Computed values

| formula | space group | case | method | remark | result | experimental value |
|---|---|---|---|---|---|---|
| Ru4SiGe | P-6m2 | - | DFT-PBE | - | density of states within about 0.2 eV of the Fermi level 1.275 states/eV per atom; spin polarisation near the Fermi level -35.46 %; largest spin moment on one atom 0.669 μB | - |
| tetramanganese nitride (Mn₄N) | Pm3̄m | - | WC | doubtful | density of states within about 0.2 eV of the Fermi level 0.958 states/eV per atom; spin polarisation near the Fermi level 60.04 %; largest spin moment on one atom 2.815 μB | ordered moment = 3.53 μB (antiperovskite, powder, for Mn, 300 K, corner site Mn(I), neutron diffraction) |
| Hf2TiN2O | I4/mmm | at 12 GPa | DFT-PBEsol | - | density of states within about 0.2 eV of the Fermi level 0.437 states/eV per atom | - |
| rock-salt titanium monoxide | - | - | DFT-PBEsol | - | density of states within about 0.2 eV of the Fermi level 0.634 states/eV per atom | - |
| B2 TaRu | Pm-3m | - | DFT-PBE | - | density of states within about 0.2 eV of the Fermi level 1.552 states/eV per atom; mean Fermi velocity 3.351 10⁵ m/s | - |
| selenium (Se) | Pmma | ε_biax = +1.5% in the (010) plane | DFT-PBE | - | density of states within about 0.2 eV of the Fermi level 0.517 states/eV per atom | - |
| Li5HfNAs2 | P4/mmm | - | TPSS | - | density of states within about 0.2 eV of the Fermi level 0.096 states/eV per atom | - |
| ordered PdGe₀.₅Si₀.₅ | Pmn2₁ | - | DFT-PBEsol | - | density of states within about 0.2 eV of the Fermi level 0.288 states/eV per atom | - |
| rutile ruthenium(IV) oxide | - | +2.4% biaxial strain in (001), no Poisson relaxation | DFT-r2SCAN | - | density of states within about 0.2 eV of the Fermi level 0.537 states/eV per atom; energy relative to the unstrained cell 20.00 meV/atom; mean in-plane stress, positive in tension 12.51 GPa | - |
| MnNi₂Si | Fm3̄m | - | DFT-r2SCAN | - | density of states within about 0.2 eV of the Fermi level 0.518 states/eV per atom; mean Fermi velocity 5.085 10⁵ m/s; spin polarisation near the Fermi level -25.84 %; largest spin moment on one atom 3.529 μB | - |
| ThFe₂H₂ | P6/mmm | - | DFT (LDA) | - | density of states within about 0.2 eV of the Fermi level 0.988 states/eV per atom; spin polarisation near the Fermi level -36.90 %; largest spin moment on one atom 1.237 μB | - |
| In2NAs | R3m | -1% uniaxial strain along [0001] | DFT (LDA) | - | density of states within about 0.2 eV of the Fermi level 0.140 states/eV per atom | - |
| RuPdIrSi₆ | P3m1 | - | DFT (LDA) | - | density of states within about 0.2 eV of the Fermi level 0.354 states/eV per atom | - |
| Pb₂CGe | P3m1 | - | DFT (LDA) | - | density of states within about 0.2 eV of the Fermi level 0.248 states/eV per atom; mean Fermi velocity 4.454 10⁵ m/s; shear modulus (Hill average) 28.73 GPa; Young's modulus (Hill average) 75.20 GPa; elastic constant C11 100.3 GPa; elastic constant C12 50.20 GPa | - |
| Sr₂SbVO₆ | Pm | uniaxial strain ∥ [100]: +2%, transverse dimensions constant | DFT-PBE | - | density of states within about 0.2 eV of the Fermi level 0.171 states/eV per atom; spin polarisation near the Fermi level 71.18 %; largest spin moment on one atom 0.625 μB; energy relative to the unstrained cell 2.030 meV/atom; uniaxial stress, positive in tension 2.251 GPa | - |
| ScCrInC | P-6m2 | on the lattice of ScNbInC | DFT-PBE | - | density of states within about 0.2 eV of the Fermi level 0.692 states/eV per atom; spin polarisation near the Fermi level 14.33 %; largest spin moment on one atom 1.947 μB | - |
| Sn3Si2C3 | Amm2 | on the lattice of Ge3Si2C3 | DFT-PBE | - | density of states within about 0.2 eV of the Fermi level 0.359 states/eV per atom | - |
| GaBSb₂ | R3m | - | DFT-PBEsol | - | density of states within about 0.2 eV of the Fermi level 0.061 states/eV per atom | - |
| Ir4GeSi | R-3m | - | DFT-PBEsol | - | density of states within about 0.2 eV of the Fermi level 0.865 states/eV per atom | - |
| Sr2Co2O5 | P4/mmm | - | rVV10 | - | density of states within about 0.2 eV of the Fermi level 0.644 states/eV per atom; spin polarisation near the Fermi level -86.66 %; largest spin moment on one atom 2.134 μB | SrCoO2.5 (Ima2): ordered moment = 3.12 μB (for Co, give or take 0.13, the larger of two, on the octahedral site, at 10 K, by neutron diffraction, on a powder) |
| Li3Ag3PAs | P3m1 | at 20 GPa | DFT-r2SCAN | - | density of states within about 0.2 eV of the Fermi level 0.067 states/eV per atom | - |
| ZrVS₄ | P6̄m2 | with the lattice vectors of ZrMoS₄ | DFT (LDA) | doubtful | density of states within about 0.2 eV of the Fermi level 0.495 states/eV per atom; spin polarisation near the Fermi level -35.06 % | - |
| B2 YAu | Pm-3m | - | DFT-r2SCAN | - | density of states within about 0.2 eV of the Fermi level 0.531 states/eV per atom; mean Fermi velocity 6.775 10⁵ m/s | - |
| Fe₄P | Pm3̄m | - | DFT-r2SCAN | - | density of states within about 0.2 eV of the Fermi level 0.647 states/eV per atom; spin polarisation near the Fermi level -60.82 %; largest spin moment on one atom 3.407 μB | - |
| AlAg | R-3m | - | DFT-PBE | - | density of states within about 0.2 eV of the Fermi level 0.322 states/eV per atom; mean Fermi velocity 10.06 10⁵ m/s | - |
| WReSe₄ | P6̄m2 | - | rev-vdW-DF2 | - | density of states within about 0.2 eV of the Fermi level 0.563 states/eV per atom | - |
| Ni₃Cu₃Sn₂ | Pmm2 | uniaxial strain ε = -1% along [001] | DFT-PBEsol | - | density of states within about 0.2 eV of the Fermi level 0.497 states/eV per atom; energy relative to the unstrained cell 0.486 meV/atom; uniaxial stress, positive in tension -1.173 GPa | - |
| L10 NiCu | P4/mmm | ε_biax = -1.6% in the (001) plane | DFT (LDA) | doubtful | density of states within about 0.2 eV of the Fermi level 1.030 states/eV per atom | - |
| silver (Ag) | Fm3̄m | - | optB88-vdW | - | density of states within about 0.2 eV of the Fermi level 0.275 states/eV per atom; mean Fermi velocity 14.07 10⁵ m/s | - |
| B2 InY | Pm-3m | - | rSCAN | - | density of states within about 0.2 eV of the Fermi level 0.478 states/eV per atom; mean Fermi velocity 4.801 10⁵ m/s | - |
| BaTaS₃ | P6₃/mmc | - | DFT (LDA) | - | density of states within about 0.2 eV of the Fermi level 0.279 states/eV per atom | - |
| Fe₃CoPt₂ | P3m1 | - | DFT-PBE | - | density of states within about 0.2 eV of the Fermi level 1.159 states/eV per atom; spin polarisation near the Fermi level -50.35 %; largest spin moment on one atom 2.748 μB | - |